Simulation summary

LiGe (space group P4/mmm, No. 123), compare: structure by LDA -> V_LDA 14.67 Å3/atom, LDA-calculated formation enthalpy ΔH_f at 0 K -0.334 eV/atom [lab value: LiGe (I41/a): volume 17.23 Å³/atom (293 K, diffraction)]
Li3(N3)Cl2 (space group C2/m), compare: mixture by LDA -> V_LDA 12.83 Å3/atom, LDA-calculated formation enthalpy ΔH_f at 0 K -1.198 eV/atom
KNaCl₂ (space group Imma, No. 74), compare: mixture by LDA -> V_LDA 24.49 Å3/atom, LDA-calculated formation enthalpy ΔH_f at 0 K -2.024 eV/atom
fluorite-type CuAl₂, compare: mixture by LDA -> V_LDA 15.19 Å3/atom, LDA-calculated formation enthalpy ΔH_f at 0 K -0.216 eV/atom [lab value: CuAl2 (I4/mcm): volume 14.96 Å³/atom (diffraction); CuAl2 (θ, I4/mcm): formation enthalpy -40.2 kJ/mol, or -0.139 eV/atom]
MgZrGe (space group Pnma), compare: mixture by LDA -> V_LDA 18.03 Å3/atom, LDA-calculated formation enthalpy ΔH_f at 0 K -0.567 eV/atom
Li8AlN (space group P3m1), compare: mixture by LDA -> V_LDA 17.21 Å3/atom, LDA-calculated formation enthalpy ΔH_f at 0 K -0.302 eV/atom
Li₂CaF₄ (space group I4/mmm, No. 139), compare: mixture by LDA -> V_LDA 9.78 Å3/atom, LDA-calculated formation enthalpy ΔH_f at 0 K -3.597 eV/atom
B2 NiGa (space group Pm-3m), compare: structure by LDA -> V_LDA 11.46 Å3/atom, LDA-calculated formation enthalpy ΔH_f at 0 K -0.427 eV/atom [lab value: volume 12.09 Å³/atom (diffraction), formation enthalpy -91 kJ/mol (B2)]